1. C1 Hf2 N1 (Pm, No. 6), sheared by +1.2% between the [001] and [100] axes: DFT-PBE density of states within about 0.4 eV of the Fermi energy 0.224 states/eV per atom, total energy per atom referenced to zero strain 1.066 meV atom⁻¹, shear stress τ 2.285 GPa
2. ordered AlSe0.5S0.5 (Pmn21, No. 31), -0.8% axial strain in the [100] direction: DFT-PBE unit-cell edge length a 3.715 Å, b 9.348 Å, unit-cell edge length c 5.820 Å, theoretical density 2.711 g/cc, mean NN distance 2.378 Å, minimum distance from Se to its nearest neighbors 2.445 Å
3. Co1 In1 O3 (P4mm, No. 99), at 6 gigapascals: DFT-PBE theoretical VBM–CBM gap 0.0 eV
4. Cu1 In1 O8 W2 (C2/c, No. 15), ε_biax = -0.5% in the (001) plane: AM05 total energy per atom referenced to zero strain 0.323 meV atom⁻¹, mean in-plane stress σ∥ (positive = tensile) -0.987 GPa
5. Hf1 Si2 Ta1 (Pmmn, No. 59): revPBE (remark: doubtful: it includes the strain energy of another functional's geometry) enthalpy of formation -0.3 eV per atom
6. Ga2 Ge1 O7 Si1 (Cm, No. 8): SevenNet-l3i5 (machine-learned potential) cell volume per atom 11 Å³/atom
7. Cu1 Pb3 Zr5 (P63/mcm, No. 193): DFT (LDA) theoretical VBM–CBM gap 0.0 eV
8. alpha-quartz SiO2 (P3221, No. 154): DFT-PBE theoretical VBM–CBM gap 6.0 eV; vs measured: optical gap = 8.5 eV (the onset of absorption, not the exciton's peak, at 80 K, by optical absorption, on a single crystal)
9. Gd4 Ge6 Zn5 (Cmc21, No. 36): PBE+U enthalpy of formation -0.5 eV per atom
10. Ga6 Mn6 Y1 (Immm, No. 71): DFT-PBE unit-cell edge length a 5.160 Å, b 8.604 Å, unit-cell edge length c 8.658 Å
11. Hf1 S2 Se2 Sn1 (P3m1, No. 156): rev-vdW-DF2 cell volume per atom 24 Å³/atom
12. ordered TaMoSe0.5Te3.5 (Pm, No. 6), ε_biax = +2.25% in the (001) plane: r2SCAN+rVV10 cell volume per atom 26 Å³/atom